Computed values

At the PBEsol level, Sr2HfNbO6 [P4/mmm] (at 6 GPa) shows a density of states within about 0.2 eV of the Fermi energy of 0.202 states/eV per atom.
According to PET-MAD-S 1.6+D3(BJ) (machine-learned potential), Al3AsSb2 [P3m1] (remark: without LO-TO splitting) has an ω_max(Γ) of 362 cm-1.
According to PBE+D3, Al3PAsSb [P3m1] has a mean atomic volume of 24.4 A^3/atom.
At the SevenNet-0 (machine-learned potential) level, Zn2CuGeO4 [R3m] (remark: without LO-TO splitting) shows an ω_max(Γ) of 526 cm-1.
According to r2SCAN, Al3Te2S [I4/mmm] (at 3 GPa) has a mean atomic volume of 21.6 A^3/atom.
According to PBEsol, HfZrTiN3 [P3m1] has a mean atomic volume of 10.9 A^3/atom.
According to PBE, AlN (-1% uniaxial strain along [11-20]) has an average lateral strain of 0.239 %.
At the PBE level, NbMoN2 [P-3m1] (+2.4% biaxial strain in the (10-10) plane) shows a lattice constant c of 5.899 angstrom, a calculated density of 8.339 g/cc, an average nearest-neighbour interatomic distance of 2.215 angstrom, a min. Mo–1NN distance of 2.204 angstrom, a distance from Mo to its farthest first-shell neighbor of 2.219 angstrom and a lattice strain perpendicular to the (10-10) planes of -1.683 %.
At the r2SCAN+rVV10 level, AsSb [P4/mmm] shows a mean atomic volume of 24.6 A^3/atom. Measurements on AsSb (R-3m) find a volume of 25.35 Å³/atom (diffraction).
According to MACE-MPA-0 (machine-learned potential), BaCaTi2O6 [Fm-3m] has a formation energy of -3.21 eV per atom.
At the PBEsol level, Cs2SnPbCl6 [P4/mmm] (+2% biaxial strain in the (001) plane, other dimensions held) shows a strain energy per atom of 4.519 meV per atom and a mean in-plane normal stress in the tension-positive convention of 1.210 GPa.
According to PBE, Al3B2P2As3 [R3m] (-3% biaxial strain in the (11-20) plane) (remark: doubtful: the gap is so narrow that the bands may be inverted) has a conduction-band effective mass of 0.41 m_0.
At the PBE level, HfWSe5 [I4mm] shows a formation energy of -0.24 eV per atom.
According to PBEsol, NaScZr2O6 [P4/mmm] has a formation energy of -2.92 eV per atom.
At the PBE0 level, Al3InN4 [P-43m] shows a computed min. direct gap of 4.339 eV.
According to MACE-MPA-0 (machine-learned potential), Ga2Al3BAs6 [P3m1] (+1.5% shear strain between [11-20] and [1-100]) has a strain energy per atom of 0.482 meV per atom and a tangential stress of 0.463 GPa.